GGA-PBE gives cubic CdTe an atomic volume of 36 A^3/atom. As measured, it has a volume of 34.01 Å³/atom (diffraction).

r2SCAN+D3(BJ) gives Sb2S3 [R-3m] an atomic volume of 24 A^3/atom. In the lab, Sb2S3 (Pnma) shows a volume of 24.41 Å³/atom (diffraction).

PET-OMat-S (machine-learned potential) gives Al3C5Zr3 [P6_3/mmc] (at a pressure of 3 GPa) an atomic volume of 12 A^3/atom.

GGA-PBE predicts that MgZnSe2 [P63mc] has an atomic volume of 25 A^3/atom.

GGA-PBEsol predicts that CoMnNi3Pd3 [P-4m2] (+1% uniaxial strain parallel to [001]) has an atomic volume of 12 A^3/atom.

GFN1-xTB (tight binding) gives Mo3S8Ta [Imm2] (+4.5% equibiaxial strain in (010)) (remark: doubtful: it relaxed to a cell whose proportions differ from the given one's by over 8%) an atomic volume of 19 A^3/atom.

GGA-PBE predicts that C2InV [P3m1] (+2% uniaxial strain parallel to [0001]) has an atomic volume of 14 A^3/atom.

SCAN predicts that N2ScY [P4/mmm] has an atomic volume of 13 A^3/atom.

GGA-PBEsol predicts that ordered MgS0.5Te0.5 [P4/mmm] has an atomic volume of 22 A^3/atom.

LAK predicts that breithauptite (NiSb) (-1% uniaxial strain parallel to [0001]) has an atomic volume of 18 A^3/atom. When unstrained NiSb (P63/mmc) is measured, the volume is 17.28 Å³/atom (diffraction).

rev-vdW-DF2 gives O3-NaScO2 [R-3m] (+4.5% biaxial strain in the (0001) plane) an atomic volume of 13 A^3/atom. In the lab, unstrained NaScO2 (R-3m) shows a volume of 11.77 Å³/atom (diffraction).

revTPSS predicts that CdSb [Pbca] has an atomic volume of 29 A^3/atom. Experimentally, it has a volume of 28.46 Å³/atom (diffraction).

GGA-PBEsol gives Hf4Tl3 [P6/mmm] an atomic volume of 22 A^3/atom.

PET-OMat-S (machine-learned potential) gives Hf3N6Nb2Si [P-3m1] (+1.5% uniaxial strain parallel to [11-20]) an atomic volume of 11 A^3/atom.

PBE+D3(BJ) gives alpha-OSn (+3% equibiaxial strain in (001)) an atomic volume of 18 A^3/atom. In the lab, unstrained OSn (P4/nmm) shows a volume of 17.46 Å³/atom (diffraction).

GGA-PBE gives Ga3NdV [P6_3/mmc] an atomic volume of 20 A^3/atom.

GGA-PBEsol gives HfSi8TaTi2 [Pm] an atomic volume of 15 A^3/atom.

r²SCAN predicts that Y2VPO8 [I-4m2] (-3% biaxial strain in the (001) plane) has an atomic volume of 12 A^3/atom.

DFT-LDA gives Al6Se7 [P2_1/m] an atomic volume of 20 A^3/atom.

GGA-PBEsol predicts that K3VO4 [I-42m] has an atomic volume of 20 A^3/atom. As measured, it has a volume of 17.82 Å³/atom (diffraction).

GGA-PBEsol gives ordered In0.5Ga0.5P0.5Sb0.5 [P3m1] (+1% equibiaxial strain in (0001)) an atomic volume of 27 A^3/atom.

PBE+D3(BJ) predicts that 3R-WS2 [R3m] has an atomic volume of 17 A^3/atom. In experiments on it, the volume is 17.74 Å³/atom (diffraction).

MACE-MPA-0+D3(BJ) (machine-learned potential) gives CdCl2O2Ti [Pmm2] an atomic volume of 18 A^3/atom.

r²SCAN predicts that C3NNb4 [Fmm2] has an atomic volume of 11 A^3/atom.